fluorite CdF2 in Fm-3m, -1.2% biaxial strain in the (001) plane
functional: GW (G0W0 from PBE)
calculated energy gap: 5.64 eV
experimental value: unstrained CdF2 (Fm-3m): band gap = 7.8 eV (an indirect gap, at an unstated temperature)

Na6Cl5Br in Cmmm, -1.5% biaxial strain in the (010) plane
functional: PBE0@PBE
calculated energy gap: 6.90 eV

Ge5Sn in I-4m2
functional: LDA
calculated energy gap: 0.00 eV

platinum selenide PtSe in P63/mmc
functional: GFN1-xTB (tight binding)
calculated energy gap: 0.00 eV

scandium tin oxide Sc2Sn2O7 in Fd-3m
functional: PBEsol
calculated energy gap: 2.89 eV

farringtonite Mg3P2O8, +1.5% shear, axes [100] and [010]
functional: LDA
calculated energy gap: 4.90 eV

TaSn2Se6 in P-3m1, +3% biaxial strain in the (0001) plane
functional: optB88-vdW
calculated energy gap: 0.00 eV

TlLuPI in R3m, (0001)-plane biaxial strain: -1.2%
functional: HSE06@PBE
calculated energy gap: 2.20 eV

R-diniobium pentoxide
functional: PBE0@PBE
calculated energy gap: 4.82 eV
experimental value: Nb2O5 (U3O8 type): band gap = 3.3 eV

BiAu2SbSe4 in Cc, in the Au2BiSbS4 lattice
functional: HSEsol
calculated energy gap: 1.45 eV

9R-barium metagermanate
functional: PBEsol
calculated energy gap: 1.96 eV

Hf2Au intermetallic in I4/mmm, (001)-plane biaxial strain: +0.75%
functional: SCAN
calculated energy gap: 0.00 eV

vacancy-ordered double perovskite rubidium hexabromostannate(IV) in Fm-3m
functional: LDA
calculated energy gap: 0.44 eV

HfTiCN in R3m, ε_[1-100] = +3.6%, uniaxial
functional: r2SCAN
calculated energy gap: 0.00 eV

β-dimagnesium diphosphate, (001)-plane biaxial strain: +1.6%
functional: PBE0@PBE
calculated energy gap: 8.04 eV

Ta3AlC2 in P63/mmc, -0.75% biaxial strain in the (10-10) plane
functional: PBEsol
calculated energy gap: 0.00 eV

Al3InP2As2 in Pm, (001)-plane biaxial strain: +2.4%
functional: HSE06
calculated energy gap: 1.81 eV

gallium mononitride, (0001)-plane biaxial strain: +1%
functional: HSE06@PBE
calculated energy gap: 3.08 eV
experimental value: unstrained GaN (hexagonal, P63mc): band gap = 3.36 eV (300 K)

MgSr2BaGe2O8 in P-3m1, (0001)-plane biaxial strain: -3%
functional: r2SCANh
calculated energy gap: 5.45 eV

WHfEuKO6 in F-43m
functional: HSE06
calculated energy gap: 0.00 eV

TiNbRu4Al2 intermetallic in P4/mmm
functional: WC
calculated energy gap: 0.00 eV

Co3Pd4Ni3 intermetallic in Cm
functional: LDA
calculated energy gap: 0.00 eV

strontium lead zirconium sulfide SrPbZr2S6 in Pmm2
functional: HSE06@PBE
calculated energy gap: 1.76 eV

tin zinc oxide SnZnO2 in P4mm
functional: HSE06@PBE
calculated energy gap: 2.19 eV

T-lanthanum copper oxide in I4/mmm
functional: LAK
calculated energy gap: 0.00 eV

Na3PAs2Br2 in Fmm2
functional: HSE06
calculated energy gap: 1.23 eV

bismuth ruthenium aluminum oxide BiRuAl2O6 in R3, in the BiRuFe2O6 lattice
functional: r2SCAN
calculated energy gap: 0.00 eV

gallium indium nitride GaIn3N4 in P3m1
functional: HSE06
calculated energy gap: 0.87 eV

GaInNSb in R3m, (10-10)-plane biaxial strain: +2.4%
functional: SCAN
calculated energy gap: 0.00 eV

scandium indium nitride ScInN2 in P4/mmm
functional: r2SCAN
calculated energy gap: 1.01 eV

TaNbVN3 in P3m1
functional: LAK
calculated energy gap: 0.00 eV

SbB7N8 in Cm, ε_[010] = +0.75%, uniaxial
functional: GFN1-xTB (tight binding)
calculated energy gap: 0.65 eV